DFT results

Formula  Space group  System  experiment  Method  Remark  Result
RbSnBr3  Pm-3m  -1% biaxial strain in the (111) plane  -  PET-MAD-S 1.6+D3(BJ) (machine-learned potential)  without LO-TO splitting  highest Γ-point phonon frequency 77 cm-1
SbSBr  -  2D form  -  HSEsol  -  calculated energy gap 0.93 eV
SnSi5  I-4m2  -1.2% uniaxial strain along [100]  -  HSE06@PBE  -  calculated minimum direct energy gap 0.793 eV
ordered Sn₀.₂₅Ge₀.₇₅Se  -  2D form, in-plane strain: -1.6%, biaxial  -  PBE+SOC  doubtful  EA 3.41 eV
Na₂H₂SbCl  Pm, #6  -  -  PBE  -  ΔE_f -0.52 eV per atom
TaMo₃N₄  P3̄m1, #164  with the lattice vectors of VMo₃N₄  -  LDA  -  mean density of states in a window of roughly ±0.2 eV centred on E_F 0.335 states/eV per atom
NbAs  I41md  -  a = 3.449, c = 11.665 Å, density 7.93 g/cm³ (tetragonal)  PBEsol  -  unit-cell parameter a 3.438 Å; lattice parameter c 11.59 Å; calculated density 8.133 g/cm^3; average nearest-neighbor distance 2.602 Å; shortest As–neighbor distance in the first coordination shell 2.602 Å; largest As–ligand distance in the first coordination shell 2.608 Å
Ba₂TiPbO₆  P4/mmm, #123  -  -  PBE  -  ΔE_f -2.37 eV per atom
In4S3Te3  C2/m  -  -  LDA  doubtful: it includes the strain energy of another functional's geometry  ΔE_f -0.45 eV per atom
ordered Zr₀.₇₅Ti₀.₂₅O₂  Amm2, #38  -  -  rigid-ion Morse (force field)  doubtful  V/N 10.8 A^3/atom
LiNa₂CuSe₂  P6̄m2, #187  -  -  r2SCAN  -  calculated minimum direct energy gap 0.789 eV
AlBNP  P6̄m2, #187  -  -  LDA  -  V/N 14.0 A^3/atom